Within r2SCAN, the (100) surface of Nb4NiGe (I422) (no spin) is found to have a surface energy of 2.70 J/m2.

Within r2SCAN, LaDyTi2O5S2 (C2/m) is found to have an ion-clamped dielectric constant of 6.20, a lowest zone-center optical phonon frequency of 57 1/cm and a highest zone-centre vibrational frequency including the LO shift of 1024 1/cm.

Li3ScTi4Co2Ni3Ge5 (P1) was studied in r²SCAN+rVV10, where its compression modulus equals 146 GPa.

Within r2SCAN, MnRuSn (P4/nmm) is found to have a maximum local moment m_max of 3.89 μB, a μ_0M_s of 0.00 T, an absolute spin polarisation at the Fermi level of 0.00 % and an energy change from FM to the most stable non-FM ordering of -203 meV per magnetic atom.

MnCo2Al3 (P4/mmm) was studied in r2SCAN, where its E_f equals -0.45 eV atom⁻¹.

Within r²SCAN+rVV10, Ag2HgZn2 (R-3m) is found to have an a-axis plasma frequency of 6.90 eV, an ω_p (E ∥ b) of 6.90 eV, a c-axis plasma frequency of 7.61 eV and a ħω_p (largest principal component) of 7.61 eV.

When HfSiO4 (I41/amd) is measured, the volume is 10.73 Å³/atom (diffraction). Within HSE06, HfSiO4 (I41/amd) is found to have a V/N of 10.8 Å³ per atom.

BaLa2MnTeS4 (I4/mcm) (wavelength: 193) was studied in HSE06 with independent particles, at long wavelengths, where its static refractive index (HSE06, independent-particle approximation) equals 2.52 and its long-wavelength birefringence in the independent-particle approximation with HSE06 bands equals 0.082.

Within r2SCAN, ScAlN2 (Pna2_1) (remark: without LO-TO splitting) is found to have a top zone-centre optical mode of 746 1/cm.

NbO2 (I4/mmm) was studied in r²SCAN+rVV10, where its spin polarization P of the electric current (P < 0 for minority spin) equals 0.00 %, its √⟨v_F²⟩ equals 1.67 10⁵ m/s, its lowest plasma frequency ω_p along any direction equals 1.21 eV, its ρλ product equals 37.5 10⁻¹⁶ Ω m², its minimum ρλ over the transport axes equals 21.8 10⁻¹⁶ Ω m² and its highest ρλ among the transport axes equals 58.4 10⁻¹⁶ Ω m².

Within r2SCAN, Pd5Cu2Ga (Pbam) is found to have a magnetic moment of 0.00 μB per atom.

Within r²SCAN+rVV10, Li2ZnZrSb8O16 (C222) is found to have an E_f of -1.80 eV atom⁻¹.

Within RPBE, In3SnO6 (R-3) (compare: mixture) is found to have a RPBE equilibrium volume of 14.46 Å³ per atom and a RPBE formation energy of -1.310 eV atom⁻¹.

Fe4CoNi (P3m1) was studied in r2SCAN, where its compression modulus equals 188 GPa.

Within HSE06, Hg2Se5 (C2) is found to have a calculated direct gap E_g^dir of 1.73 eV.

Within r2SCAN, MnNiAs (P-62m) is found to have a V/N of 13.7 Å³ per atom.